K$_3$Na$_2$Cl$_5$(100) slab [Immm], 4.2-Å-thick slab by PET-OMat-S+D3(BJ) (machine-learned potential) → surface energy 0.32 J/m²
YTaO$_4$ [P2$_1$], neutral Y vacancy, supercell size: 24 atoms, reference: pure elements by PBE → defect formation energy 12.19 eV
Y$_2$CoAgSb$_2$(11$\bar{2}$0) slab [R3m], 4.6-Å-thick slab by PBEsol → ionization potential 3.54 eV
Cu$_4$SnP$_{10}$ [R3m], Se-for-P substitution (site 1 of 4), on 1 of 20 sublattice sites by r²SCAN → lattice constant a 7.283 Å, lattice constant c 17.78 Å, mean distance from the doped site to its 4 nearest neighbours 2.395 Å, change in volume per atom 0.252 %
In$_2$TeS(100) slab [Pmn2$_1$], 6.4-Å-thick slab by PBEsol → electron affinity 4.90 eV
Heusler Ni2MnSn [Fm-3m], (110) surface, 8.6 Å film by PBE → mean distance to the nearest neighbour 2.541 Å, distance between the film's outermost nuclei 7.022 Å, shortest distance between two atoms 2.490 Å
CsRbGeF$_6$ [F$\bar{4}$3m], neutral O in an interstitial position, supercell size: 36 atoms, reference: pure elements by PBE → defect formation energy 2.27 eV
CdZnTe$_2$ [P3m1], neutral H in an interstitial position, supercell size: 36 atoms, reference: pure elements by optB88-vdW (remark: doubtful: it includes the strain energy of another functional's geometry) → defect formation energy 2.12 eV
InGaZnO$_4$ [R3m], Si-for-Ga substitution, on 1 of 4 sublattice sites by PBEsol → lattice constant a 3.320 Å, lattice constant c 25.66 Å, mean distance from the doped site to its 5 nearest neighbours 1.767 Å, change in volume per atom -0.349 %
Hf$_4$SSe$_6$Te [Pm], Cl-for-Se substitution (site 4 of 6), on 1 of 12 sublattice sites by LDA (remark: doubtful: it includes the strain energy of another functional's geometry) → substitution energy -0.97 eV
NbW [Cmmm] by PBE → lattice constant a 3.238 Å, lattice constant b 4.561 Å, lattice constant c 4.586 Å, density 13.57 g/cm³, mean distance to the nearest neighbour 2.797 Å, shortest distance between two atoms 2.797 Å
RbBe$_2$BO$_3$F$_2$ [R32], neutral B vacancy, 36 atoms/cell by PBE → net spin moment of the cell 3 μB, largest spin moment on one atom 0.643 μB
Bi$_4$TeS$_5$, freestanding sheet by PBEsol → ionization potential 6.40 eV
Y$_2$Sc$_3$InN$_6$ [C2/m], neutral In antisite on the Y site, supercell size: 24 atoms, reference: pure elements by MACE-MPA-0 (machine-learned potential) → defect formation energy 3.88 eV
InGaSc$_2$O$_6$ [R3] by MACE-MPA-0 (machine-learned potential) → bulk modulus 162 GPa
Pb$_2$SnS$_2$Se(11$\bar{2}$0) slab [P3m1], 8.5-Å-thick slab by PBE → mean distance to the nearest neighbour 2.730 Å, distance between the film's outermost nuclei 6.579 Å, shortest distance between two atoms 2.633 Å
MgScB$_4$ [Pmmm], neutral Mg vacancy, 24 atoms/cell by PBE → density of states within about 0.4 eV of the Fermi level 0.203 states/eV per atom
ZrTiO4 [I-4m2], (100) surface, 5.9 Å film by LDA → ionization potential 7.03 eV
AuPt(110) slab [P4/mmm], 7.9-Å-thick slab by PBEsol → work function 5.63 eV
MnCoSb4 [P2/m] by SevenNet-l3i5 (machine-learned potential) → volume 21.7 Å³ per atom
Co$_3$NiSi$_4$ [P2$_1$] by PBE → lattice constant a 4.441 Å, lattice constant b 4.446 Å, lattice constant c 8.897 Å, density 6.577 g/cm³, mean distance to the nearest neighbour 2.326 Å, β of the conventional cell 90.21 °
SrCaH$_4$(100) slab [Pmn2$_1$], 7.5-Å-thick slab by PBE → ionization potential 4.34 eV
PdSeS [P2$_1$/c] by rVV10 → lattice constant a 5.721 Å, lattice constant b 5.821 Å, lattice constant c 7.702 Å
rutile GeO$_2$ [P4$_2$/mnm], neutral Li in an interstitial position, 24 atoms/cell by r²SCAN → calculated widest gap near the Fermi level 2.415 eV, calculated gap between filled and empty levels 0.000 eV [observed: undoped GeO2 (rutile, P42/mnm): band gap = 4.68 eV (10 K, optical absorption)]